Computed values

Q: What does HSE06 give for theta-alumina (remark: doubtful: the differences between the cells may be largely numerical noise or rounding)?
A: The CBM effective mass is 0.38 m_0.

Task: estimate the PBEsol result for ordered Co2FeSn0.25Si0.75 [Pm-3m].
Answer: calculated VBM–CBM gap 0.00 eV

Task: estimate the PET-OMat-S (machine-learned potential) result for PbSn2Be2Te5 [I4mm].
Answer: softest optical mode frequency at q = 0 (negative if unstable) -316.6 cm^-1

Experiment gives N2 (Pa-3) an optical gap of 8.5 eV (film, 6 K, VUV absorption).
Task: estimate the mTASK result for α-nitrogen [Pa-3] (pressurized to 1.5 GPa) (remark: doubtful: the result may owe much to the strain of another method's geometry).
Answer: calculated VBM–CBM gap 9.46 eV

Q: What does PBEsol give for Ca4SbBr5 [C2/m]?
A: The directionally averaged hole effective mass (harmonic mean) is 0.492 m_0.

Task: estimate the PET-OMAD-S (machine-learned potential) result for AgSnSb [P3m1].
Answer: formation energy from the elements 0.09 eV atom⁻¹

Task: estimate the PBEsol result for SrMnCl4 [P2/m].
Answer: calculated VBM–CBM gap 2.04 eV

Task: estimate the PBEsol+DMFT result for VPt [Pm-3m].
Answer: max. long-lived d moment (PM state) 1.699 μB, largest instantaneous d-shell moment m_inst 2.435 μB and quasiparticle mass enhancement 2.603

Task: estimate the r2SCAN result for silver aluminate (AgAlO2) [Pna2_1] (under biaxial strain of +1% in the (001) plane).
Answer: calculated direct band gap 1.459 eV

Task: estimate the PBEsol+DMFT result for Hf4MnCu [P4/mmm] (under uniaxial strain of -1% in the [100] direction).
Answer: max. long-lived d moment (PM state) 0.812 μB, largest instantaneous d-shell moment m_inst 1.961 μB and quasiparticle mass enhancement 1.372

Task: estimate the r²SCAN+rVV10 result for K5AgO2Se [P4/mmm] (under uniaxial strain of -1% in the [001] direction).
Answer: CBM effective mass 1.08 m_0

Task: estimate the PBEsol result for CaC2 [I4/mmm] (+3% biaxial strain in the (001) plane).
Answer: directionally averaged hole effective mass (harmonic mean) 2.138 m_0, strain energy E_s 10.01 meV atom⁻¹ and mean in-plane stress σ_∥ (positive = tensile) 3.313 GPa

Task: estimate the PET-OMat-S (machine-learned potential) result for ordered Hf2Fe2CoRhAl0.5In1.5 [Fmm2].
Answer: softest optical mode frequency at q = 0 (negative if unstable) 96.58 cm^-1

Task: estimate the r2SCAN result for Zr3NbTi2Ge4 [Amm2] (+0.8% biaxial strain in the (100) plane).
Answer: distance from niobium to the furthest atom in its first coordination sphere 2.781 Å and out-of-plane strain ε_⊥ for the (100) orientation -0.708 %

Q: What does PBEsol give for WTi3O8 [Immm] (remark: doubtful: the average over energy may be far from the value at the Fermi level itself, and can even change the other way)?
A: The density of electronic states g(E) within roughly 0.4 eV on either side of the Fermi level is 0.519 states/eV per atom.

Q: What does r²SCAN+D3(BJ) give for C31H16Br2N9 [P-1] (remark: without LO-TO splitting)?
A: The top zone-centre optical mode is 3259 cm^-1.